Simulation summary

tetragonal GaScMgC2 (space group P-4m2, no. 115) | DFT (PBEsol) | average volume per atom: 14.4 Å³/atom
orthorhombic SnGe2N4 (space group Imma, no. 74) | PET-OMAD-S (machine-learned potential) | average volume per atom: 11.0 Å³/atom
3R-WS2 (space group R3m) | rev-vdW-DF2 | average volume per atom: 17.9 Å³/atom; vs observed: volume = 17.74 Å³/atom (diffraction)
β-GaAlO3 | AM05 | average volume per atom: 10.2 Å³/atom
tetragonal ordered CdSe0.5S0.5 (space group P-4m2, no. 115) | PBE+D4 | average volume per atom: 27.2 Å³/atom
galena (PbS) | DFT (PBE) | average volume per atom: 27.1 Å³/atom; vs observed: volume = 25.91 Å³/atom (150 K, diffraction)
monoclinic WTa (space group Pm, no. 6) | PET-OMat-S (machine-learned potential) | average volume per atom: 17.1 Å³/atom
ZnSe | DFT (PBE) | average volume per atom: 23.6 Å³/atom; vs observed: volume = 22.55 Å³/atom (diffraction)
hcp Al (space group P63/mmc) | DFT (PBE) | average volume per atom: 16.6 Å³/atom; vs observed: Al (Fm-3m): volume = 16.60 Å³/atom (diffraction)
monoclinic ordered Hf0.75Zr0.25N (space group C2/m, no. 12) | PET-OMat-S (machine-learned potential) | average volume per atom: 11.8 Å³/atom
tetragonal ordered Sc0.5Al0.5N (space group P-4m2, no. 115) | MACE-MPA-0 (machine-learned potential) | average volume per atom: 12.5 Å³/atom
trigonal AlGaB2N4 (space group P3m1, no. 156) | MACE-MPA-0 (machine-learned potential) | average volume per atom: 8.5 Å³/atom